Calculated properties

r2SCAN+D3(BJ) run on C16H6S6 (C2/c) (remark: without LO-TO splitting) finished: highest zone-center phonon frequency = 3243 cm⁻¹
r²SCAN run on calcium cadmium oxide (Ca2CdO3) (Immm), with the lattice vectors of Ca2MgO3 finished: mean distance to the nearest neighbour = 2.295 Å, mean distance from the Cd site to its 6 nearest neighbours = 2.320 Å
vdW-DF2 run on AlB2 (P6/mmm) finished: bulk modulus = 162 GPa [measured: bulk modulus = 170 GPa]
r²SCAN run on GePb8C3 (P3m1) finished: density of states within about 0.4 eV of the Fermi level = 0.416 states/eV per atom
PET-OMat-S (machine-learned potential) run on Mn2CoSi3 (Cmmm) (remark: not the ground state) finished: lowest optical phonon at the zone centre (negative if imaginary) = 130.6 cm⁻¹
HSEsol run on niobium germanide (Nb2Ge) (I4/mcm) finished: density of states within about 0.2 eV of the Fermi level = 0.465 states/eV per atom
rev-vdW-DF2 run on OsHBr2Cl4 (C2/m) (remark: doubtful: the gap is so narrow that the bands may be crossed or inverted) finished: calculated band gap = 0.10 eV
r2SCAN+rVV10 run on beta-SnS (Cmcm) finished: volume = 23.9 Å³ per atom [measured: SnS (Pnma): volume = 24.19 Å³/atom (diffraction)]
GGA-PBEsol run on Ta2Co3NiSi4 (P-4m2) (remark: doubtful) finished: density of states within about 0.2 eV of the Fermi level = 0.514 states/eV per atom
SevenNet-0 (machine-learned potential) run on Nb2Co3Cu (R-3m) finished: shear modulus (Hill average) = 55.11 GPa, Young's modulus (Hill average) = 152.0 GPa, elastic constant C11 = 291.8 GPa, elastic constant C12 = 168.9 GPa, elastic constant C13 = 162.6 GPa, elastic constant C33 = 311.9 GPa
HSE06 run on manganese cobalt germanide (Mn2CoGe) (P4/mmm) (remark: doubtful: it relaxed to a cell whose proportions differ from the given one's by over 8%) finished: elastic constant C13 = 53.01 GPa, elastic constant C33 = 105.2 GPa, elastic constant C44 = 79.82 GPa, largest spin moment on one atom = 4.236 μB, Poisson's ratio (Hill average) = 0.193, longitudinal speed of sound in a polycrystal = 4.819 km/s
GGA-PBEsol run on B2 BaS, pressure: 3 GPa (remark: doubtful) finished: hole mass (harmonic mean over directions) = 0.408 m_e
GGA-PBEsol run on intermetallic Fe2PtAl3 (P4/mmm), -1% uniaxial strain parallel to [100] finished: volume = 12.3 Å³ per atom
HSE06 run on Pb2CaB2Se6 (C2/m) finished: calculated smallest direct gap = 1.870 eV, hole mass (harmonic mean over directions) = 0.755 m_e
RPA@r2SCAN run on strontium nickel palladium silicide (SrNiPdSi) (R3m) finished: formation energy = -0.53 eV per atom
GGA-PBEsol run on Ga7AlN4P4 (P3m1) finished: formation energy = -0.28 eV per atom
GGA-PBEsol run on HfNiGa (P-62m), +1% uniaxial strain along [0001] finished: volume = 14.9 Å³ per atom
HSE06 run on CrBi3Se6S2 (C2/m), with the lattice vectors of CrSb3Se6S2 finished: net magnetic moment = 0.21 μB per atom
r²SCAN run on Hf5Al2N3 (R-3m), -0.5% uniaxial strain along [11-20] finished: lattice constant c = 50.93 Å, density = 11.12 g/cm³, mean distance to the nearest neighbour = 2.376 Å, shortest distance from Hf to its first shell of neighbours = 2.230 Å, longest distance from Hf to its first shell of neighbours = 2.284 Å, mean transverse strain = 0.111 %
r²SCAN run on ScAgO2 (P63/mmc), on the lattice of LuAgO2 finished: elastic constant C33 = 231.7 GPa, elastic constant C44 = 21.91 GPa, Poisson's ratio (Hill average) = 0.284, longitudinal speed of sound in a polycrystal = 5.224 km/s, transverse speed of sound in a polycrystal = 2.868 km/s, elastic Debye temperature = 380.1 K
r²SCAN run on intermetallic Ti2CuAl (Pmmm) finished: volume = 15.0 Å³ per atom
MS-PBEl run on intermetallic Rh3CuAl4 (Pmmm) finished: density of states within about 0.2 eV of the Fermi level = 0.397 states/eV per atom
r²SCAN run on Mg5Y (P4/mmm) finished: formation energy = -0.05 eV per atom
r2SCAN+D3(BJ) run on zirconium tin telluride (ZrSnTe4) (Cmc21) finished: hole mass (harmonic mean over directions) = 0.421 m_e
LDA run on intermetallic FeRh2In (P4/mmm), two-up, one-down spin sequence finished: net magnetic moment = 0.36 μB per atom
r²SCAN run on Cu3AsTe4 (Pmn21), +0.75% biaxial strain in the (001) plane finished: volume = 26.7 Å³ per atom
rev-vdW-DF2 run on W2Sn3Se10 (C2/m) finished: formation energy = -0.28 eV per atom
LDA run on Sc2AsSb (R-3m) (remark: doubtful: it includes the strain energy of another functional's geometry) finished: energy relative to the P4/mmm order = -52.17 meV/atom
r²SCAN run on Fr2AsOF5 (I4mm) (remark: doubtful) finished: hole mass (harmonic mean over directions) = 2.831 m_e
GGA-PBEsol run on intermetallic CoRu2Au (P4/mmm) finished: density of states within about 0.2 eV of the Fermi level = 1.345 states/eV per atom, mean Fermi velocity = 3.036 10⁵ m/s, spin polarisation near the Fermi level = -17.86 %, largest spin moment on one atom = 0.855 μB, magnetocrystalline anisotropy per volume (positive for an easy axis) = -0.318 MJ/m³, orbital moment of the most magnetic element = 0.025 μB
PET-OMat-S (machine-learned potential) run on intermetallic Co4PdPt3 (Cm), +1.5% [100]/[010] shear strain finished: shear stress = 1.048 GPa
EAM (force field) run on FeCoPtNi (P2/m), -1% biaxial strain in the (100) plane finished: volume = 11.4 Å³ per atom